Simulation summary

## BeAg2SnSe4 (I-4)
GGA-PBEsol results
calculated energy band gap: 0.36 eV

## Ti3RhIr8 (P2/m)
HSE12s results
calculated energy band gap: 0.00 eV

## Mg2SeI2 (#166)
optB88-vdW results
calculated energy band gap: 2.71 eV

## ordered Ba0.5Sr0.5Mg2Ti2O7 (#8)
r2SCANh results
calculated energy band gap: 2.23 eV

## Fe3Ni (0001) (#166), d_slab = 4.0 Å
HSE results
calculated energy band gap: 0.00 eV

## Lu2Sc4Al2N (I4/mmm)
HSE results
calculated energy band gap: 0.00 eV

## TaRuSi (010) (#62), d_slab = 7.7 Å
HSE results
calculated energy band gap: 0.00 eV
experimental value: bulk TaRuSi (Ima2): band gap = 0 eV (a metal, no gap)

## VPd2NiGe2 (001) (#11), d_slab = 7.2 Å
r²SCAN results
calculated energy band gap: 0.00 eV

## LaNi4Ge2 (101) (#140), d_slab = 7.8 Å
r²SCAN results
calculated energy band gap: 0.00 eV

## beta-MoGe2 (100) (#139), d_slab = 4.9 Å
HSE results
calculated energy band gap: 0.00 eV
experimental value: bulk MoGe2 (phase not stated): band gap = 0 eV (metallic, no gap)

## La3Ag2Zn (110) (#123), d_slab = 7.9 Å
HSE results
calculated energy band gap: 0.00 eV

## SrRhZn (100) (#129), d_slab = 4.5 Å
HSE results
calculated energy band gap: 0.00 eV

## Mg2Ga (10-11) (#194), d_slab = 10.6 Å
HSE results
calculated energy band gap: 0.00 eV

## Mg2PdH4 (#139)
SCAN results
calculated energy band gap: 0.00 eV

## SrMg2Rh2 (P4/mbm), (100) surface, 7.8 Å film
r²SCAN results
calculated energy band gap: 0.00 eV

## ScAsO4 (#63)
HSE results
calculated energy band gap: 4.93 eV

## BeTlCl3 (110) (#12), d_slab = 13.5 Å
HSE results
calculated energy band gap: 5.48 eV

## CsZnBr3 (001) (#12), d_slab = 17.4 Å
HSE results
calculated energy band gap: 5.19 eV

## CdI2 (R-3m), sheet, 4 layers
LDA results
calculated energy band gap: 2.32 eV
experimental value: bulk CdI2 (P63mc): band gap = 3.47 eV (an indirect gap, at an unstated temperature, from the absorption edge)

## Ni2GaP (P21/c), (001) surface, 7.8 Å film
HSE results
calculated energy band gap: 0.00 eV

## La2CuSi2 (C2/m)
HISS results
calculated energy band gap: 0.00 eV

## Na2TlPS4 (I-42m), (100) surface, 7.0 Å film
SOGGA results
calculated energy band gap: 2.42 eV

## Ta3NbS8 (Immm)
HISS results
calculated energy band gap: 0.00 eV

## Mn2Fe3Al4 (10-10) (#164), d_slab = 7.1 Å
GGA-PBEsol results
calculated energy band gap: 0.00 eV